DFT (PBEsol) predicts that tetragonal V2ZnCu (space group P4mm) (in the V2AuCu lattice) has a ρ(300 K) of 40.9 uOhm cm.
r2SCAN meta-GGA predicts that trigonal Ta2Mo (space group P-3m1) has a ρ(300 K) of 15.5 uOhm cm.
r2SCAN meta-GGA predicts that rhombohedral hafnium indium carbide (space group R3m) has a ρ(300 K) of 12.5 uOhm cm. In the lab, Hf2InC (P63/mmc) shows a resistivity of 20 μΩ cm (polycrystal, 295 K).
r2SCAN meta-GGA gives YAlGe (space group P-6m2) a ρ(300 K) of 39.5 uOhm cm.
r2SCAN meta-GGA predicts that cubic Y3InN (space group Pm-3m) ((001) biaxial strain, ε = +0.75%) has a ρ(300 K) of 25.7 uOhm cm.
DFT (PBEsol) gives Heusler YPd2Sn (under an applied pressure of 10 GPa) a ρ(300 K) of 64.0 uOhm cm. When YPd2Sn (Fm-3m) at ambient pressure is measured, the resistivity is 70.45 μΩ cm (polycrystal, 300 K, ac van der Pauw four-probe).
DFT (PBEsol) predicts that cubic PdAg7 (space group Fm-3m) has a ρ(300 K) of 2.0 uOhm cm.
r2SCAN meta-GGA predicts that rhombohedral Ni3InSnSe2 (space group R-3m) has a ρ(300 K) of 32.3 uOhm cm.
DFT (PBEsol) gives cubic Mo6PtGa (space group Pm-3) a ρ(300 K) of 45.9 uOhm cm.
r2SCAN meta-GGA gives tetragonal Ni5SnSb (space group P4/mmm) a ρ(300 K) of 16.3 uOhm cm.
r2SCAN meta-GGA predicts that tetragonal YTiRuAg (space group P4mm) has a ρ(300 K) of 42.9 uOhm cm.
DFT (PBEsol) predicts that Y2PdCdAl4 (space group Amm2) has a ρ(300 K) of 36.8 uOhm cm.
r2SCAN meta-GGA gives tetragonal ZrTiSb (space group P4/nmm) a ρ(300 K) of 26.8 uOhm cm.
r2SCAN meta-GGA predicts that CaAg4Zn2 (space group I4/mmm) has a ρ(300 K) of 12.0 uOhm cm.
DFT (PBEsol) predicts that InRh2Si (space group P4/mmm) has a ρ(300 K) of 14.2 uOhm cm.
DFT (PBEsol) predicts that HfMoN2 (space group Pmma) has a ρ(300 K) of 24.3 uOhm cm.